Calculated properties

Li2PdO2 in Immm by DFT-PBEsol → atomic volume 10.2 Å^3/atom; vs experiment: volume 10.41 Å³/atom (diffraction)
CGePbSn in P3m1, no. 156, (112̄0) facet, 6.1-Å-thick slab by DFT (LDA) → calculated band gap 0.00 eV
AgGaSSe in Cc, no. 9, (010) facet, 8.2-Å-thick slab by r²SCAN+rVV10 (remark: doubtful: it includes the strain energy of another functional's geometry) → surface formation energy 0.51 J/m²
C15 Mo₂Zr, Hf_Zr, 1 of 8 replaced by DFT-PBE → density of states N(E) averaged over approximately E_F ± 0.4 eV 0.629 states/eV per atom
InO₄ScZn in R3m, no. 160, (112̄0) facet, 8.5-Å-thick slab by PBE0 → conduction band minimum below the vacuum level 2.52 eV
B6As in R-3m, (10-11) surface, 9.7 Å film by DFT-PBEsol → conduction band minimum below the vacuum level 5.29 eV
MoNbReS₆ in Cm, no. 8, ultrathin sheet, 1-layer by PET-MAD-S 1.6+D3(BJ) (machine-learned potential) → cleavage energy E_cl 0.47 J/m²
Au in Fm3̄m, no. 225, Pd_Au, 1 of 27 replaced by DFT-PBE → a 4.148 angstrom, average of the 12 shortest interatomic distances from the doping site 2.916 angstrom, ΔV_atom/V_atom -0.584 %